Computed values

Within WC, the point defect Ta_Zr (next to 6 N) in C2Hf3N3Zr2 (R3m) (25% Ta) is found to have an electronic DOS in a window of about ±0.4 eV centered on the Fermi energy of 0.246 states/eV per atom.
NbO4Ti (Cm) was studied in PBE (remark: doubtful), where its electronic DOS in a window of about ±0.4 eV centered on the Fermi energy equals 0.417 states/eV per atom.
Within PBE, CSi2 (P-3m1) is found to have an electronic DOS in a window of about ±0.4 eV centered on the Fermi energy of 0.224 states/eV per atom.
The point defect V_Nb× in NbS2Te2W (P-6m2) (24-atom cell) was studied in r2SCAN+rVV10, where its electronic DOS in a window of about ±0.4 eV centered on the Fermi energy equals 0.349 states/eV per atom.
Within LDA, the point defect B_C (site 1 of 3) in monoclinic C5Nb6 (C2/m) (20% B) is found to have an electronic DOS in a window of about ±0.4 eV centered on the Fermi energy of 0.265 states/eV per atom.
The point defect V_Ga× in Ga4Mn (Im-3m) (30-atom cell) was studied in TPSS, where its electronic DOS in a window of about ±0.4 eV centered on the Fermi energy equals 0.276 states/eV per atom, its M_tot per cell equals 0.000 Bohr magnetons and its max. atomic spin moment m_s equals 1.285 Bohr magnetons.
ordered Ta0.5Nb0.5N (Pmma) was studied in PBEsol, where its electronic DOS in a window of about ±0.4 eV centered on the Fermi energy equals 0.182 states/eV per atom.
L10 AuPd was studied in PBE (remark: doubtful), where its electronic DOS in a window of about ±0.4 eV centered on the Fermi energy equals 0.742 states/eV per atom and its enthalpy of mixing ΔH_mix with respect to pure Fm-3m palladium and Fm-3m gold equals -68.98 meV/atom.
The point defect Al_Ge in CGe2Si (P-4m2) (1 in 16) was studied in LDA, where its electronic DOS in a window of about ±0.4 eV centered on the Fermi energy equals 0.119 states/eV per atom.
Within LDA, BInP2 (R3m) is found to have an electronic DOS in a window of about ±0.4 eV centered on the Fermi energy of 0.126 states/eV per atom.
SnSiGe2 (Pm) was studied in PBE, where its electronic DOS in a window of about ±0.4 eV centered on the Fermi energy equals 0.077 states/eV per atom.
Within PBEsol, Ni2S2Tl (I4/mmm) is found to have an electronic DOS in a window of about ±0.4 eV centered on the Fermi energy of 0.919 states/eV per atom.
AsGaInSb (R3m) (under +1.5% of biaxial strain in the (0001) plane (on the ordered crystal's own axes)) was studied in PBEsol, where its electronic DOS in a window of about ±0.4 eV centered on the Fermi energy equals 0.114 states/eV per atom.
Se substituting for Sb in SrHfSb2 (R-3m) (1 in 14) was studied in r2SCAN+rVV10, where its electronic DOS in a window of about ±0.4 eV centered on the Fermi energy equals 0.226 states/eV per atom.
Within r2SCAN, the point defect Si_C (site 2 of 3) in C3N5Zr8 (Cm) (1 in 9) is found to have an electronic DOS in a window of about ±0.4 eV centered on the Fermi energy of 0.274 states/eV per atom.
Within PBEsol, C5NNb6 (P-31m) is found to have an electronic DOS in a window of about ±0.4 eV centered on the Fermi energy of 0.422 states/eV per atom and an energy of mixing ΔE_mix (reference states: NbN and NbC, both in space group P63/mmc) of -10.33 meV/atom.
Ni (Fm-3m) was studied in PBE, where its electronic DOS in a window of about ±0.4 eV centered on the Fermi energy equals 1.496 states/eV per atom, its spin polarisation near the Fermi level equals -65.77 % and its max. atomic spin moment m_s equals 0.648 Bohr magnetons. In experiments on it, the ordered moment is 0.6 μB (for Ni, reduced to saturation at 0 K).
ordered Sn0.5Ge0.5 (F-43m) was studied in r2SCAN, where its electronic DOS in a window of about ±0.4 eV centered on the Fermi energy equals 0.044 states/eV per atom, its VRH shear modulus G equals 36.11 GPa, its Hill-averaged Young's modulus equals 88.77 GPa, its elastic stiffness c11 equals 89.00 GPa, its elastic stiffness c12 equals 37.44 GPa and its elastic stiffness c44 equals 45.25 GPa.
Within PBEsol, Bi substituting for Nb in WC-type NbN (P-6m2) (1 in 18) (remark: doubtful: the average over energy may be far from the value at the Fermi level itself, and can even change the other way) is found to have an electronic DOS in a window of about ±0.4 eV centered on the Fermi energy of 0.143 states/eV per atom.
The point defect In_Si (10-fold site) in PdRuSi4 (R-3m) (1 in 16) was studied in PBE, where its electronic DOS in a window of about ±0.4 eV centered on the Fermi energy equals 0.395 states/eV per atom.
W3Au (Fm-3m) was studied in PBE, where its electronic DOS in a window of about ±0.4 eV centered on the Fermi energy equals 1.037 states/eV per atom.
The point defect V_Sb× in AlMg4Sb (R-3m) (24-atom cell) was studied in PBEsol (remark: doubtful), where its electronic DOS in a window of about ±0.4 eV centered on the Fermi energy equals 0.332 states/eV per atom.
The point defect V_As× (site 2 of 2) in As2MoNb (P-3m1) (32-atom cell) was studied in PBEsol, where its electronic DOS in a window of about ±0.4 eV centered on the Fermi energy equals 0.568 states/eV per atom.
Within optB88-vdW, the point defect Ta_Hf (next to 6 Te) in HfSeTe (P-6m2) (25% Ta) is found to have an electronic DOS in a window of about ±0.4 eV centered on the Fermi energy of 0.529 states/eV per atom.
Within rSCAN, Ca2HfO6Ru (I4/m) is found to have an electronic DOS in a window of about ±0.4 eV centered on the Fermi energy of 0.242 states/eV per atom, a spin polarisation near the Fermi level of -99.30 % and a max. atomic spin moment m_s of 1.451 Bohr magnetons.
Within PBE+D3(BJ), anti-ThCr2Si2-type BiLa2O2 is found to have an electronic DOS in a window of about ±0.4 eV centered on the Fermi energy of 0.163 states/eV per atom.
The point defect Ga_Hg in HgSr (Pm-3m) (1 in 16) was studied in PBE, where its electronic DOS in a window of about ±0.4 eV centered on the Fermi energy equals 0.693 states/eV per atom.
In substituting for Sn in TiSnSe (P3m1) (25% In) was studied in PBEsol, where its electronic DOS in a window of about ±0.4 eV centered on the Fermi energy equals 0.617 states/eV per atom.
Ga7Pd3 (Im-3m) was studied in r2SCAN, where its electronic DOS in a window of about ±0.4 eV centered on the Fermi energy equals 0.232 states/eV per atom.
The point defect V_In× (site 2 of 3) in BiIn7 (P-6m2) (24-atom cell) was studied in PBE+D3(BJ), where its electronic DOS in a window of about ±0.4 eV centered on the Fermi energy equals 0.518 states/eV per atom.
The point defect Te_Se in ordered TiSe0.5S0.5 (Imm2) (12.5% Te) was studied in PBEsol, where its electronic DOS in a window of about ±0.4 eV centered on the Fermi energy equals 0.349 states/eV per atom.
Within r2SCAN+SOC, CRuTiV (P-3m1) is found to have an electronic DOS in a window of about ±0.4 eV centered on the Fermi energy of 0.649 states/eV per atom.